Computed values

We ran PBEsol on cubic RuSe2 and found that its aggregate compressional wave velocity VP is 5.995 km/s, its aggregate shear-wave velocity VS is 3.519 km/s and its Debye temperature from elastic wave velocities is 449.2 K.
When InGaB2N4 in I-42m (at 4.5 GPa) is calculated with PET-OMAD-S (machine-learned potential), the volume is 9.0 Å³/atom.
When Ga6P5As in Pmm2 is calculated with HSE06, the theoretical minimum direct band gap is 2.186 eV.
We ran PET-MAD-S 1.6+D3(BJ) (machine-learned potential) on NaYPoTe in R-3m and found that its volume is 31.5 Å³/atom.
When Cs2ScInBr6 in R-3 is calculated with HSE06, the theoretical VBM–CBM gap is 3.32 eV.
We ran r2SCAN on NbPt3 in P4/mmm and found that its ΔHf is -0.48 eV atom⁻¹.
When CrZnSn2O6 in R3 is calculated with PBEsol, the wavenumber of the lowest-lying optical phonon at the Brillouin zone centre (negative if imaginary) is 94.37 cm-1.
We ran PBEsol on GaAl2Sb3 in I-4m2 (1.5 GPa) and found that its wavenumber of the lowest-lying optical phonon at the Brillouin zone centre (negative if imaginary) is 52.70 cm-1, its lattice thermal conductivity at 300 K, averaged over x, y and z is 30.04 W m-1 K-1, its phonon thermal conductivity κph in the plane normal to c at 300 K is 31.28 W m-1 K-1 and its direction-averaged lattice contribution to the thermal conductivity at 300 K with every element isotopically pure is 30.71 W m-1 K-1.
We ran HSE06 on HfGeS2 in R-3m and found that its volume is 22.2 Å³/atom.
When Mg2Hg2SSe3 in P3m1 (under biaxial strain of -3% in the (10-10) plane) is calculated with PBEsol, the volume is 25.9 Å³/atom.
We ran r2SCAN on CaCdC2N4 in R-3m (superlattice, 2/2 stacking) and found that its volume is 13.9 Å³/atom.
We ran DD-r²SCANH on Ba2Bi2O2Se3 in C2/m and found that its theoretical minimum direct band gap is 2.213 eV.
When TiN in P63/mmc is calculated with r2SCAN, the volume is 11.2 Å³/atom. Measurements on TiN (Fm-3m) find a volume of 9.51 Å³/atom (diffraction).
When Pb3HgTe4 in Cmmm is calculated with GFN1-xTB (tight binding), the wavenumber of the lowest-lying optical phonon at the Brillouin zone centre (negative if imaginary) is 32.20 cm-1.
We ran r2SCAN on BaAlBSnO6 in R3 and found that its volume is 14.0 Å³/atom.
We ran r2SCAN on SrCaZrPbO6 in R3 (-0.8% uniaxial strain along [1-100]) and found that its average Poisson strain is 0.271 %.